Computed values

[rSCAN] SnPbTe₂ (space group Amm2, no. 38), ultrathin sheet, 3-layer slab (remark: doubtful): EA = 3.26 eV
[N12-SX] Bi₂S₂Se(010) slab (space group Immm, no. 71), thickness t = 11.1 Å: EA = 3.80 eV
[DFT (PBEsol)] Hg₂MgSe₃(010) slab (space group Imm2, no. 44), thickness t = 12.9 Å: EA = 4.90 eV
[HSEsol] InAsS₃, Ti substitutional on As (TiAs) in a sheet, site fraction 1/4 (remark: doubtful): EA = 4.92 eV
[r2SCAN+D3(BJ)] SrHOBr(010) slab (space group C2/m, no. 12), thickness t = 4.2 Å: EA = 1.48 eV
[hybrid DFT (HSE06)] ScRbO₂, (110) slab, around 10 Å in thickness, indices relative to the ordered structure's axes, outermost Rb exchanged for Cs: EA = 1.11 eV
[DFT (r2SCAN)] GaAlPSb (space group Cm), (010) surface, 4.1 Å film: EA = 3.71 eV
[DFT (LDA)] bismuth selenide iodide (BiSeI) (space group P2₁/m, no. 11), ultrathin sheet, 2-layer slab: EA = 4.92 eV; vs observed: BiSeI (Pnma): electron affinity 4.1 eV (film, UPS ionisation energy minus the measured optical gap)
[DFT (r2SCAN)] Hg5S3Se2 (space group C2), (100) surface, 9.5 Å film: EA = 4.64 eV
[DFT (LDA)] LaO2 (space group Amm2), (010) surface, 5.6 Å film: EA = 3.00 eV
[SOGGA] ZrGe₂O₆, (101̄1) slab, around 12 Å in thickness, indices relative to the ordered structure's axes, outermost O exchanged for Se: EA = 3.75 eV
[hybrid DFT (HSE06)] Mn₂CdBr₆, neutral vacant Cd site (VCd) in a sheet, calculated in a cell of 36 atoms: EA = 6.86 eV